Calculated properties

compound & space group & system & method & remark & result & measured \\
\hline
GaAlBP3 & Imm2 & - & MACE-MPA-0 (machine-learned potential) & - & shear modulus (Hill average) 42.49 GPa; Young's modulus (Hill average) 109.7 GPa; Poisson's ratio (Hill average) 0.291; Vickers hardness (empirical estimate) 6.415 GPa; longitudinal speed of sound in a polycrystal 6.741 km/s; transverse speed of sound in a polycrystal 3.660 km/s & - \\
NbMo3Se6Te2 & P3m1 & at p = 2 GPa & vdW-DF-cx & - & density of states within about 0.4 eV of the Fermi level 0.284 states/eV per atom & - \\
CrFeIr2 & Pmmm & - & GGA-PBEsol & doubtful: it relaxed to a cell whose proportions differ from the given one's by over 8% & Poisson's ratio (Hill average) 0.242; longitudinal speed of sound in a polycrystal 5.622 km/s; transverse speed of sound in a polycrystal 3.281 km/s; elastic Debye temperature 464.7 K & - \\
HfNbCGe & P-3m1 & - & PET-OMAD-S (machine-learned potential) & - & shear modulus (Hill average) 88.71 GPa; Young's modulus (Hill average) 224.6 GPa; elastic constant C11 262.0 GPa; elastic constant C12 98.55 GPa; elastic constant C13 123.4 GPa; elastic constant C33 226.4 GPa & - \\
Lu2Pb2O7 & Fd-3m & in the Lu2Ru2O7 lattice & HSE & - & onset of strong absorption (10 per μm) 4.319 eV; reflectance at 589 nm 13.62 %; refractive index at 589 nm 2.170; extinction coefficient at 589 nm 0.000; refractive index at 193 nm 2.286; extinction coefficient at 193 nm 0.660 & - \\
CaSbAsO6 & P-31m & - & r²SCAN & - & formation energy -2.02 eV per atom & - \\
Sc6SeTe8 & P3m1 & - & revPBE0 & - & theoretical band gap 1.81 eV & - \\
ScTaP2 & P4/mmm & on the lattice of ScZrP2 & r²SCAN & - & density of states within about 0.2 eV of the Fermi level 0.540 states/eV per atom; mean Fermi velocity 6.462 10⁵ m/s & - \\
Cs2PdF3Br & Amm2 & - & r²SCAN & doubtful & mean electron effective mass 2.15 electron masses & - \\
CeY2In3 & P4/mmm & - & PET-OMat-S (machine-learned potential) & - & bulk modulus 51 GPa & - \\
BaRuSbO6 & P312 & - & HSE & - & net magnetic moment 0.33 μB per atom & - \\
YSc4InN6 & P3m1 & - & HSE & - & lattice constant a 3.249 Å; lattice constant c 15.79 Å; density 5.381 g/cm³; mean distance to the nearest neighbour 2.277 Å & - \\
Co4Ag3 & R-3m & -0.75% axial strain in the [11-20] direction & GGA-PBEsol & - & density of states within about 0.2 eV of the Fermi level 0.627 states/eV per atom; spin polarisation near the Fermi level -52.61 %; largest spin moment on one atom 1.743 μB; energy relative to the unstrained cell 0.493 meV/atom; uniaxial stress, positive in tension -1.578 GPa & - \\
SrMnTeO6 & P312 & - & GGA-PBEsol & without LO-TO splitting & highest zone-center phonon frequency 672 cm⁻¹ & - \\
Hf3Ta2N5 & C2/m & (001) plane strained biaxially by +3.6%, remaining dimensions unchanged & r²SCAN & - & density of states within about 0.2 eV of the Fermi level 0.298 states/eV per atom; energy relative to the unstrained cell 55.88 meV/atom; mean in-plane stress, positive in tension 20.23 GPa & - \\
CuHg2GaS4 & Aem2 & - & SevenNet-l3i5 (machine-learned potential) & - & volume 22.7 Å³ per atom & - \\
Nd2Ni4AlSi3 & P-4m2 & - & BEEF-vdW & - & volume 16.1 Å³ per atom & - \\
AgPdSn & F-43m & on the lattice of AgAuSn & GGA-PBEsol & - & bulk modulus 67 GPa & - \\
Na2Cu2CaBi2 & R-3m & - & SCAN+rVV10 & - & formation energy -0.38 eV per atom & - \\
monoclinic ZrO2 & P21/c & +4.5% shear strain between [100] and [010] & rigid-ion Morse (force field) & - & energy relative to the unstrained cell 12.79 meV/atom; shear stress 7.683 GPa & - \\
VCrPt2 & P4/mmm & - & r²SCAN & doubtful: the run may have ended in a false, metastable or unconverged electronic or spin state & net magnetic moment 0.83 μB per atom & - \\
InGa2Al3P6 & P3m1 & - & HSE & doubtful & mean electron effective mass 0.42 electron masses & - \\
LuScSi2 & Amm2 & - & r²SCAN & - & density of states within about 0.2 eV of the Fermi level 0.456 states/eV per atom; mean Fermi velocity 4.965 10⁵ m/s; shear modulus (Hill average) 73.68 GPa; Young's modulus (Hill average) 178.7 GPa; Poisson's ratio (Hill average) 0.213; longitudinal speed of sound in a polycrystal 5.783 km/s & - \\
rhombohedral graphite (carbon) & R-3m & +1% axial strain in the [11-20] direction & rev-vdW-DF2 & - & volume 8.8 Å³ per atom & unstrained C (R-3m): volume = 8.74 Å³/atom (diffraction) \\
NbRuSi & P-62m & - & HSE & - & theoretical band gap 0.00 eV & NbRuSi (TiFeSi type, oI36, Ima2): band gap = 0 eV (a metal, no gap) \\
corundum-type vanadium sesquioxide & - & under +3.38% shear between [0001] and [11-20] & r²SCAN & - & mean distance to the nearest neighbour 1.970 Å; shortest distance from V to its first shell of neighbours 1.969 Å; longest distance from V to its first shell of neighbours 2.108 Å & - \\
Au2HgSnS2Te2 & Fmm2 & - & GGA-PBEsol & - & formation energy -0.06 eV per atom & - \\
SbGaCl6 & R-3 & - & HSE & - & density 3.369 g/cm³; mean distance to the nearest neighbour 2.417 Å; lattice constant a 6.335 Å; lattice constant c 17.19 Å; mean distance from the Sb site to its 6 nearest neighbours 2.665 Å & - \\
HfScCu2Si2 & P21/m & +1.2% biaxial strain in the (100) plane & SG4 & - & density of states within about 0.4 eV of the Fermi level 0.449 states/eV per atom & - \\
Y2Ga4AlInN8 & Amm2 & - & GGA-PBEsol & - & volume 13.2 Å³ per atom & - \\
Hf2NbAl & Cmcm & - & r2SCAN+SOC & - & density of states within about 0.2 eV of the Fermi level 0.756 states/eV per atom & - \\
C28H30O2S2 & P-1 & at 1 GPa & r2SCAN+D3(BJ) & - & lattice constant a 4.816 Å; lattice constant b 7.636 Å; lattice constant c 14.82 Å; density 1.436 g/cm³; mean distance to the nearest neighbour 1.166 Å; shortest distance from C to its first shell of neighbours 1.080 Å & C28H30O2S2 (P-1): a = 5.118, b = 7.873, c = 15.815 Å (single crystal, 293 K, single-crystal X-ray diffraction, on the paper's own axes) \\